First-principles data

At the PBEsol level, intermetallic ReRu [R-3m, #166] shows a volume of 14.0 Å³/atom.
According to PBEsol, intermetallic AuGaAl [I-4m2, #119] (+4.5% biaxial strain in the (001) plane) has a lattice constant a of 4.450 Å and a lattice constant c of 5.673 Å.
At the PET-MAD-S 1.6 (machine-learned potential) level, ordered Hf1.5Zr1.5CN2 [Amm2, #38] shows a shear modulus (Hill average) of 151.8 GPa, a Young's modulus (Hill average) of 367.1 GPa, a highest zone-centre vibration of the computed cell of 566.4 cm⁻¹ and an energy of mixing from Zr3CN2 and Hf3CN2 in the I4/mmm structure of -4.316 meV/atom.
According to PET-OMat-S (machine-learned potential), neutral sulfur on the selenium site (S_Se) in ordered MoS0.5Se0.5Te [P3m1, #156] (vs. pure elements, 24 atoms/cell) (remark: doubtful: it includes the strain energy of another functional's geometry) has a formation energy of -0.31 eV.
When SrBi2O6 (P-31m) is measured, the optical gap is 1.93 eV (diffuse reflectance). At the HSEsol level, SrBi2O6 (strontium bismuth oxide) [P-31m, #162] shows a calculated band gap of 2.68 eV.
At the GFN1-xTB (tight binding) level, ordered In0.2Ga0.8P [I-4, #82] shows a volume of 23.0 Å³/atom.
At the PBEsol level, ordered AlSb0.5As0.5 [R3m, #160] shows a calculated band gap of 0.56 eV.
At the PBE level, the (11-20) surface of TiAs [P63/mmc] (7.3 Å film) shows a work function of 4.38 eV.
At the rev-vdW-DF2 level, an ultrathin sheet of Ge2Sc2Se5 [P-3m1, #164] (1-layer-thick film) shows an ionization potential of 6.06 eV.
At the r²SCAN level, the (010) face of NaCdSb (sodium cadmium antimonide) [Pnma, #62] (d_slab = 9.4 Å) shows an ionization potential of 3.94 eV.
According to r²SCAN, the (0001) surface of β-Si3N4 [P63/m] (5.9 Å film) has an ionization potential of 6.40 eV.
According to PBE+D3(BJ), ordered AlP0.5As0.5 [R3m, #160] has a hole mass (harmonic mean over directions) of 0.284 m_e, a shear modulus (Hill average) of 44.91 GPa, a Young's modulus (Hill average) of 113.4 GPa, an elastic constant C11 of 148.4 GPa and an elastic constant C12 of 49.90 GPa.
At the PBEsol level, the (10-10) surface of wurtzite CuI [P63mc] (14.5 Å film) shows a surface energy of 0.16 J/m2.
At the PBEsol level, Al6AsP2Sb3 [P31m, #157] shows a shear modulus (Hill average) of 33.24 GPa, a Young's modulus (Hill average) of 84.99 GPa, a highest zone-centre vibration of the computed cell of 406.3 cm⁻¹ and an energy of mixing from Al2AsSb and Al2PSb in the P3m1 structure of -1.144 meV/atom.
At the vdW-DF2 level, a sheet of Sn4Se5S3 [Cm] (1 layer) shows a calculated smallest direct gap of 0.841 eV.
At the LDA level, the (10-10) surface of hcp Ru [P63/mmc] (9.3 Å film) shows a mean distance to the nearest neighbour of 2.583 Å, a distance between the film's outermost nuclei of 7.495 Å and a shortest distance between two atoms of 2.569 Å.
At the r²SCAN level, V substituting for Mo in a sheet of MoSe2 (14.3% V) (remark: doubtful) shows a net spin moment of the cell of 0.997 μB and a largest spin moment on one atom of 0.588 μB.
According to LDA, an ultrathin sheet of NbMoSe4 (niobium molybdenum selenide) [Cm, #8] (1-layer-thick film) has a density of states within about 0.2 eV of the Fermi level of 0.697 states/eV per atom.
At the r²SCAN level, ordered Hf0.5Ti0.5O2 [I4_1/a, #88] shows a volume of 10.6 Å³/atom.
At the r²SCAN level, the (100) face of Ti3Cr2N5 (titanium chromium nitride) [C2/m, #12] (d_slab = 17.0 Å) shows a work function of 3.74 eV.
According to PBE, V substituting for Ta in TaCo2Ag [P4/mmm] (25% V) has a density of states within about 0.4 eV of the Fermi level of 0.637 states/eV per atom.
According to PBE, the (11-20) surface of PbSnSeTe [R3m] (6.7 Å film) has an ionization potential of 4.48 eV.
At the MEAM (force field) level, the (001) face of TiN (titanium nitride) (d_slab = 16.8 Å) shows a surface energy of 1.30 J/m2.
According to PBEsol, zinc blende AlP (110) (d_slab = 9.7 Å) has an ionization potential of 5.72 eV.
According to PBE+D4, boron-site nitrogen (N_B) in LaB6 (lanthanum boride) [Pm-3m, #221] (1 out of 24) has a density of states within about 0.4 eV of the Fermi level of 0.166 states/eV per atom.
At the PBE level, a (001)-cut slab of CoNiGeSi (thickness ≈ 9 Å, indices referred to the ordered cell, Ru substituted for the outermost Co) shows a calculated band gap of 0.00 eV.
According to PET-OMAD-S (machine-learned potential), ordered In0.125Ga0.375Al0.5P0.75As0.25 [Cm, #8] has a formation energy of -0.42 eV/atom.
At the PBEsol level, gallium-site mercury (Hg_Ga) (site 2 of 4) in Ga2AlN2P [Cm, #8] (Hg doping level: 12.5%) shows a calculated gap between filled and empty levels of 0.000 eV.
At the WC level, tetragonal HfO2 (101) (d_slab = 11.9 Å) (remark: doubtful: it includes the strain energy of another functional's geometry) shows a surface energy of 1.29 J/m2.
According to r2SCAN+rVV10, LaRhGe3 (lanthanum rhodium germanide) [I4mm, #107] has a density of states within about 0.2 eV of the Fermi level of 0.311 states/eV per atom.
In the lab, RbBF4 (Pnma) shows a volume of 15.61 Å³/atom (diffraction). According to PET-MAD-S 1.6+D3(BJ) (machine-learned potential), RbBF4 [Cmcm] has a volume of 17.5 Å³/atom.
According to r²SCAN, a neutral iron-site vacancy (V_Fe) (site 1 of 3) in intermetallic MgHfRe2Fe2 [Pm, #6] (36-atom simulation cell) has a density of states within about 0.4 eV of the Fermi level of 0.736 states/eV per atom, a spin polarisation near the Fermi level of 0.18 %, a net spin moment of the cell of 19.68 μB and a largest spin moment on one atom of 2.304 μB.